bixbyite indium oxide / B3LYP (remark: of the electrons alone, at long wavelengths) / index of refraction 2.04 / optical birefringence 0.000; vs expt.: refractive index = 2.043 (single crystal, at 800 nm)
calcium metavanadate [No. 12] / BLYP (remark: it relaxed far from the starting structure; of the electrons alone, at long wavelengths) / index of refraction 1.93 / optical birefringence 0.329
BaY2ZnO5 [Pnma], on the r2SCAN+rVV10 structure / DFT-r2SCAN (remark: of the electrons alone, at long wavelengths) / index of refraction 2.05 / optical birefringence 0.0211
jamesonite (Pb₄FeSb₆S₁₄) / DFT-PBEsol (remark: of the electrons alone, at long wavelengths) / index of refraction 4.52 / optical birefringence 0.917
zirconia [No. 137] / r²SCANh (remark: of the electrons alone, at long wavelengths) / index of refraction 2.20 / optical birefringence 0.117; vs expt.: ZrO2 (baddeleyite, P21/c): size of the birefringence = 0.07 (single crystal, at 589 nm); ZrO2 (tetragonal, P42/nmc): refractive index = 2.05 (film, visible region, approximate)
beryllium silicate [No. 148] / BLYP (remark: of the electrons alone, at long wavelengths) / index of refraction 1.68 / optical birefringence 0.0159; vs expt.: refractive index = 1.654 (phenacite, at 589 nm, single listed index), size of the birefringence = 0.016 (phenakite, single crystal, at 589 nm)
magnesium tantalate [No. 136] / B3LYP (remark: of the electrons alone, at long wavelengths) / index of refraction 2.10 / optical birefringence 0.0962; vs expt.: refractive index = 2.07 (in the basal plane, direct focusing in a polarizing microscope)
LiGaO2 [Pna21], on the r2SCAN structure / DFT-PBEsol (remark: on the structure from r²SCAN, of the electrons alone, at long wavelengths) / index of refraction 1.83 / optical birefringence 0.0365; vs expt.: refractive index = 1.707 (single crystal, at 1600 nm, least principal value)
sillenite-type Bi₁₂GeO₂₀ / r²SCANh (remark: of the electrons alone, at long wavelengths) / index of refraction 2.32 / optical birefringence 0.000; vs expt.: refractive index = 2.55
BaTe₄O₉ [No. 15], after r2SCAN+rVV10 structural relaxation / DFT-r2SCAN (remark: of the electrons alone, at long wavelengths) / index of refraction 2.05 / optical birefringence 0.176
fluorite calcium fluoride, r2SCAN-optimized structure / r²SCAN with independent particles and r²SCAN's gap, at long wavelengths / index of refraction 1.50 / optical birefringence 0.000; vs expt.: refractive index = 1.434 (average index); CaF2 (Fm-3m): size of the birefringence = 0.0025 (evaporated film, from columnar microstructure, optic axis normal to film)
rock-salt LiBr [Fm-3m] / PBE0 (remark: of the electrons alone, at long wavelengths) / index of refraction 1.80 / optical birefringence 0.000; vs expt.: refractive index = 1.78 (rocksalt, single crystal)